At the GGA-PBEsol level, a neutral F interstitial in Ga2InN3 [P-3m1] (24-atom cell) shows a greatest distance moved by any host atom of 0.753 Å.
At the GGA-PBEsol level, Au5Ag [C2/m] shows a unit-cell edge length a of 9.545 Å, a lattice constant b of 2.892 Å, a unit-cell edge length c of 8.140 Å, a density ρ of 17.86 g/cm³, an average nearest-neighbour interatomic distance of 2.870 Å and a ∠(a, c) of the conventional cell of 115.3 degrees.
According to r2SCAN meta-GGA, the (110) beta-copper(II) diphosphate surface [C2/m, monoclinic] (5.2 Å slab) (remark: doubtful: it includes the strain energy of another functional's geometry) has a surface energy of 0.6 J/m2.
At the GGA-PBEsol level, the (010) monoclinic SnCdNa₂Se₄ surface [C2/m, monoclinic] (9.9 Å slab) shows an electron affinity χ of 4.4 eV.
According to GGA-PBEsol, the (001) clinopyroxene magnesium metagermanate surface [C2/c, monoclinic] (7.6 Å slab) has an electron affinity χ of 4.7 eV.
According to GGA-PBEsol, P substituting for S in pyrite FeS2 [Pa-3] (12.5% P) has a unit-cell edge length a of 5.361 Å, a mean dopant-site bond length (CN = 4) of 2.219 Å and a ΔV/V (per-atom volumes) of 1.141 %.
In the lab, undoped ZnIn2S4 (hexagonal, P63mc) shows a band gap of 2.5 eV (powder, 300 K, UV-Vis diffuse reflectance). According to r²SCAN0, a tin atom occupying an indium lattice site (site 1 of 2) in tetragonal zinc thioindate (ZnIn₂S₄) [I-4, tetragonal] (with 10% tin) has a theoretical widest band gap in the vicinity of the Fermi level of 1.660 eV, a theoretical HOMO-LUMO gap of 1.456 eV, a total spin magnetic moment of the cell of 1 μ_B and a highest spin moment of any atom of 0.159 μ_B.
According to rev-vdW-DF2, a neutral V-on-W antisite (site 2 of 3) in W3VS8 [Pmm2] (24-atom cell, from the pure elements) (remark: doubtful: it includes the strain energy of another functional's geometry) has an E_f of -0.1 eV.
At the rev-vdW-DF2 level, an atomically thin sheet of 1T-chromium ditelluride (number of layers: 2) shows a net spin moment of 0.8 μB per atom.
According to GGA-PBE, the (100) surface of FeB-type TiSi [Pnma] (12.9 Å film) has a work function of 2.9 eV.
Measurements on HfN (Fm-3m) find a volume of 11.53 Å³/atom (diffraction). According to r2SCAN meta-GGA, δ-hafnium(III) nitride has an atomic volume of 11 Å3/atom.
According to r2SCAN meta-GGA, a bismuth atom occupying a germanium lattice site (site 4 of 6) in monoclinic Ge₆Si [C2/m, monoclinic] (1 out of 36) has a substitution energy E_sub of 1.6 eV.
According to GGA-PBEsol, the (11-20) face of rhombohedral yttrium monoaluminate (YAlO₃) [R-3c, rhombohedral] (10.5 Å slab) has an ionization energy of 6.6 eV.
At the GGA-PBE level, the (110) surface of MnFe2Ni [Pmmm] (4.1 Å film) shows an average nearest-neighbour interatomic distance of 2.424 Å, an extent of the slab's atomic coordinates along the surface normal of 3.411 Å and a shortest nearest-neighbor distance of 2.385 Å.
At the PBE0 level, a neutral missing magnesium atom in trigonal ordered Mg₀.₂₅Cd₀.₂₅Zn₀.₅O [P3m1, trigonal] (supercell of 32 atoms) shows a theoretical widest band gap in the vicinity of the Fermi level of 1.194 eV, a theoretical HOMO-LUMO gap of 0.000 eV, a total spin magnetic moment of the cell of 1.999 μ_B and a highest spin moment of any atom of 0.405 μ_B.
At the HSE06@PBE level, rhombohedral ordered YAl₀.₅Ga₀.₅O₃ [R-3, rhombohedral] shows a theoretical bandgap energy of 6.4 eV.
At the PBE+D3(BJ) level, the (0001) surface of Li3Bi [P63/mmc] (12.7 Å film) shows a surface energy of 0.6 J/m2.
At the GGA-PBE level, orthorhombic Sn₂TiO₆ [C222, orthorhombic] shows an average bond length from Sn to its 4 closest atoms of 1.954 Å.
At the r²SCAN+rVV10 level, GeBiSbTe4 [R3m] shows an atomic volume of 32 Å3/atom.
According to HSE06 hybrid DFT, monoclinic CoIn₂Na₃O₆ [C2/m, monoclinic] has a theoretical direct gap E_g,dir of 4.297 eV.
According to SevenNet-0 (machine-learned potential), the (001) surface of AlTaO4 [C2/m] (12.3 Å film) has a surface energy of 0.7 J/m2.
At the PET-OMat-S+D3(BJ) (machine-learned potential) level, Cd2TeSe [P-4m2] shows an atomic volume of 32 Å3/atom.
At the GGA-PBEsol level, a zinc atom occupying a lithium lattice site in rhombohedral lithium hydride (LiH) [R-3m, rhombohedral] (1-in-16 doping, with -2.4% equibiaxial strain parallel to (111)) shows a substitution energy E_sub of 2.6 eV.
According to GGA-PBE, a neutral Mo vacancy in MoGeSi [I4mm] (27-atom cell, from the pure elements) has an E_f of 2.9 eV.
According to GGA-PBE, the (110) face of tetrataenite (FeNi) (8.9 Å slab) has a net spin moment of 1.7 μB per atom.
At the DFT-LDA level, a bromine atom occupying a sulfur lattice site in cubic NiPS [P2₁3, cubic] (1 out of 8) (remark: doubtful: it includes the strain energy of another functional's geometry) shows a substitution energy E_sub of 1.4 eV.
According to GGA-PBE, orthorhombic NbPSe [Immm, orthorhombic] has a density of states N(E) averaged over approximately E_F ± 0.2 eV of 0.466 states/eV per atom.
According to GGA-PBEsol, the (101) face of tetragonal zirconium(IV) oxide (ZrO₂) [P4₂/nmc, tetragonal] (5.9 Å slab) has an ionization energy of 6.7 eV.
According to GGA-PBEsol, the (010) face of orthorhombic copper silver sulfide (AgCuS) [Pnma, orthorhombic] (7.9 Å slab) has an ionization energy of 5.5 eV.
According to GGA-PBEsol, a neutral missing iodine atom (next to 1 Zr) in rhombohedral ordered Cs₂Hf₀.₅Zr₀.₅I₆ [R-3m, rhombohedral] (supercell of 36 atoms) (remark: doubtful) has a total spin magnetic moment of the cell of 1 μ_B.
At the optB88-vdW level, monoclinic LiNH₂O₃ [P2₁/c, monoclinic] (remark: doubtful) shows a reciprocal of the direction-averaged inverse hole effective mass of 6.408 m_0.
As measured, WMoS2Se2 (alloy, P63/mmc) has an optical gap of 1.74 eV (nanostructure, UV-Vis absorbance). According to r²SCAN+D3(BJ), WMoS2Se2 [P-6m2] has a theoretical widest band gap in the vicinity of the Fermi level of 0.571 eV and a theoretical HOMO-LUMO gap of 0.571 eV.